Crystal	Symmetry	System	Functional	Remark	Formation enthalpy [eV atom⁻¹]	measured
rhombohedral HfSnO4	R-3m	-	DFT (PBEsol)	-	-2.6	-
monoclinic RuNiSi2	P2_1	-	DFT (PBEsol)	-	-0.7	-
LuGa2AlO6	R3	-	MACE-MPA-0+D3(BJ) (machine-learned potential)	-	-2.8	-
tetragonal Sn2CS2	I4/mmm	-	optB88-vdW	doubtful: it includes the strain energy of another functional's geometry	0.5	-
trigonal NbSn2S4Se2	P3m1	-	DFT (PBEsol)	doubtful: it includes the strain energy of another functional's geometry	-0.5	-
monoclinic Ga5AlP6	Pm	-	DFT (PBEsol)	-	-0.4	-
monoclinic CuZr	Cm	-	DFT (PBE)	-	-0.1	-
In3NP2	P3m1	-	DFT (PBEsol)	-	0.0	-
orthorhombic Zr2TiWSi4	Pmm2	-	DFT (PBEsol)	-	-0.5	-
cubic cadmium(II) sulfide	F-43m	-	DFT-LDA	-	-0.7	formation enthalpy = -147.6 kJ/mol (powder, 298 K, oxide melt drop solution calorimetry)
hexagonal ZrTiN2	P-6m2	-	r2SCAN meta-GGA	-	-1.8	-
tetragonal MgAg2SiS4	I-4	-	MACE-MPA-0 (machine-learned potential)	-	-0.7	-
orthorhombic indium orthotantalate (InTaO4)	Cmmm	-	DFT (PBE)	-	-2.3	-
tetragonal TaCo2Al	P4/mmm	-	DFT (PBE)	doubtful: it includes the strain energy of another functional's geometry	-0.3	-
ZrPtSi2	Pmc21	-	WC	doubtful: it includes the strain energy of another functional's geometry	-0.6	-
SnMoO5	Pm	-	DFT (PBEsol)	-	-1.7	-
monoclinic dicopper tin trisulfide (Cu2SnS3)	Cm	ordered Cm structure	SevenNet-l3i5 (machine-learned potential)	-	-0.3	Cu2SnS3 (Cc): formation enthalpy = -263.8 kJ/mol (powder, measured enthalpy of 2CuS + SnS reaction)
trigonal BeCd3S2Se2	P3m1	-	revPBE	-	-0.6	-
MoPtS4	C2/m	-	rVV10	-	-0.5	-
rhombohedral BiSbSe3	R3m	-	r2SCAN+D3(BJ)	doubtful: it includes the strain energy of another functional's geometry	0.1	-
AuPdSi2	Cmcm	-	r2SCAN meta-GGA	doubtful: it includes the strain energy of another functional's geometry	0.0	-
4H-zinc(II) sulfide	-	-	DFT (PBEsol)	-	-0.8	ZnS (sphalerite, F-43m): formation enthalpy = -202.9 kJ/mol, or -1.051 eV/atom (298 K)
ZrNbN2	Fd-3m	-	optB86b-vdW	doubtful: it includes the strain energy of another functional's geometry	-1.6	-
cubic LaBiAl2O6	Fm-3m	-	DFT (PBE)	doubtful: it includes the strain energy of another functional's geometry	-2.6	-
trigonal Mg2ZnO3	P3m1	P3m1 ordered phase, 33% dissimilar pairs	DFT (PBE)	doubtful: it includes the strain energy of another functional's geometry	-2.1	-
trigonal In2NP	P3m1	-	SevenNet-0 (machine-learned potential)	-	0.1	-
cubic TbFe4Sb12	Im-3	-	DFT (PBE)	-	-0.2	-
cubic Ba2ZrTiO6	Fm-3m	-	DFT (PBEsol)	-	-3.3	-
GeHf5N8	I-4	-	DFT-LDA	doubtful	-1.5	-
orthorhombic HAlO2	Pmmn	-	revPBE	doubtful: it includes the strain energy of another functional's geometry	-2.1	HAlO2 (boehmite, Cmcm): formation enthalpy = -987.4 kJ/mol (298 K)
monoclinic Pb3Si5C4Ge4	Pm	-	TPSS	doubtful: it includes the strain energy of another functional's geometry	0.4	-
ErCo9Si4	I4/mcm	-	DFT (PBE)	-	-0.5	-